As measured, BaTiO3 (tetragonal, P4mm) has a smallest direct gap of 3.13 eV (single crystal, 298 K, from k^2 extrapolation, optical absorption edge). orthorhombic perovskite barium metatitanate was studied in hybrid DFT (HSE06), where its computed smallest direct gap equals 3.932 eV.

LaYAl2O6 in R32 was studied in DFT (LDA), where its computed smallest direct gap equals 4.509 eV.

Na2KS3 in Amm2 (+2.25% [100] uniaxial strain, lateral dimensions fixed) was studied in HSE06@PBE, where its computed smallest direct gap equals 2.668 eV.

Within GW (G0W0 from PBE), 2H-SiGe is found to have a computed smallest direct gap of 1.106 eV.

Bi3AlO6 in R3 was studied in LDA (VWN), where its computed smallest direct gap equals 2.349 eV.

Within WC, cubic SnHfO3 (pressurized to 3 GPa) is found to have a computed smallest direct gap of 1.678 eV.

Within rev-vdW-DF2, In3AlN4 in C2/m is found to have a computed smallest direct gap of 1.341 eV.

K3Cl2Br in I4/mmm (+1% strain applied along the [110] axis) was studied in HSE06@PBE, where its computed smallest direct gap equals 5.942 eV.

A free-standing 2D crystal of stannous iodide was studied in DFT-PBE, where its computed smallest direct gap equals 2.432 eV.

NiSi3P4 in I-42m (+4.5% [110] uniaxial strain, lateral dimensions fixed) was studied in DFT (LDA) (remark: doubtful: the gap is so narrow that the bands may be crossed or inverted), where its computed smallest direct gap equals 0.138 eV.

hafnium titanate in C2/m (biaxially strained by +4.5% in the (001) plane) was studied in DFT-PBE, where its computed smallest direct gap equals 3.094 eV.

Within hybrid DFT (HSE06), Cs2LiInCl6 in R-3m is found to have a computed smallest direct gap of 4.906 eV.

As measured, unstrained CdSiO3 (P21/c) has a band gap of 5.1 eV (powder, 10 K, synchrotron UV-VUV luminescence excitation edge). Within HSE06@PBE, cadmium metasilicate in C2/m (biaxially strained by -4.5% in the (100) plane) is found to have a computed smallest direct gap of 3.798 eV.

LaPbAlTiO6 in F-43m (+2% strain applied along the [001] axis) was studied in HSEsol, where its computed smallest direct gap equals 4.197 eV.

As measured, GeS (Pnma) has a smallest direct gap of 1.59 eV (single crystal, 295 K, photoreflectance). orthorhombic germanium(II) sulfide was studied in GW (G0W0 from PBE), where its computed smallest direct gap equals 1.532 eV.

Within DFT-PBE, PbSnZr2O6 in P4/mmm is found to have a computed smallest direct gap of 2.059 eV.